First-principles data

At the BEEF-vdW level, Ag2SiS3 (Cc) shows a volume of 22.3 Å³/atom.

At the SCAN level, Ca2SSe (P4/mmm) shows a volume of 24.6 Å³/atom.

At the LDA level, LuNi2B2C (I4/mmm) (uniaxial strain ε = +1.5% along [001]) shows a volume of 10.0 Å³/atom.

According to HSE03, ordered LaAl0.5Ga0.5 (C2) has a volume of 29.0 Å³/atom.

At the PBEsol level, SrMgZnAl2 (Imm2) shows a volume of 22.2 Å³/atom.

According to MACE-MPA-0+D3(BJ) (machine-learned potential), ZrRhBi (F-43m) (+1% (001) biaxial strain) has a volume of 21.9 Å³/atom.

At the PET-OMAD-S+D3(BJ) (machine-learned potential) level, CS2 (Cmce) (under 6 GPa pressure) shows a volume of 17.1 Å³/atom.

According to vdW-DF3-opt2, TiTaSb (I4/mmm) has a volume of 19.3 Å³/atom.

At the r2SCAN+rVV10 level, PbSn5Se6 (C2/m) shows a volume of 27.1 Å³/atom.

At the PET-OMAD-S+D3(BJ) (machine-learned potential) level, In3Al2GaP5Bi (Cm) shows a volume of 23.7 Å³/atom.

At the AM05 level, MgScSi2 (P4/mmm) shows a volume of 16.7 Å³/atom.

According to SevenNet-0 (machine-learned potential), ScPt2In (Cmcm) has a volume of 17.6 Å³/atom.

According to LDA, Hg2MgSeTe2 (Cm) has a volume of 31.5 Å³/atom.

According to PET-OMat-S (machine-learned potential), BeHgZn2S4 (I-42m) has a volume of 19.9 Å³/atom.

According to PBEsol, Ga3AlP2Sb2 (R3m) has a volume of 24.3 Å³/atom.

At the MS2 level, LiZrRhPb (F-43m) shows a volume of 17.1 Å³/atom.

According to r²SCAN, CuAl2-type CuIn2 has a volume of 19.5 Å³/atom.

At the TM level, InAl2SbAs2 (P3m1) shows a volume of 26.5 Å³/atom.

In experiments on BeO (P63mc) at ambient pressure, the volume is 6.90 Å³/atom (diffraction). According to SG4, BeO (P6_3/m) (under 6 GPa pressure) has a volume of 7.9 Å³/atom.

Experiment gives CrCoGe (P63/mmc) a volume of 12.43 Å³/atom (300 K, diffraction). According to HSE06, CrCoGe (P6_3/mmc) has a volume of 13.1 Å³/atom.

At the r²SCAN level, CuGa3As2Te2 (P-4m2) shows a volume of 25.0 Å³/atom.

At the PET-MAD-S 1.6 (machine-learned potential) level, ordered Rb2Se0.5Te0.5 (P4/mmm) shows a volume of 47.2 Å³/atom.

According to HSE06, Sr2Au3Ga (Pmm2) has a volume of 25.8 Å³/atom.

At the LDA level, CdAlPSe (R3m) shows a volume of 23.0 Å³/atom.

According to PET-OMat-S (machine-learned potential), LaAuZn2Si (Imm2) has a volume of 19.7 Å³/atom.

At the PET-OMAD-S+D3(BJ) (machine-learned potential) level, Al4P2AsSb (Pmm2) (under 1 GPa pressure) shows a volume of 22.0 Å³/atom.

According to LDA, V2MoSi (Ama2) has a volume of 12.9 Å³/atom.

At the HSE06 level, GaAl2Sb3 (I-4m2) (under 1 GPa pressure) shows a volume of 28.7 Å³/atom.

According to r2SCAN+SOC, Ta3Ru4Cu (Pmmm) (+4.5% uniaxial strain along [001]) has a volume of 15.3 Å³/atom.

At the PET-OMAD-S (machine-learned potential) level, In2SbBi (I-42d) shows a volume of 36.2 Å³/atom.

At the r2SCAN+SOC level, ZrZnInAl (Pmmm) shows a volume of 18.3 Å³/atom.

According to r²SCAN, Mg4SnSe2Te3 (R3m) has a volume of 25.2 Å³/atom.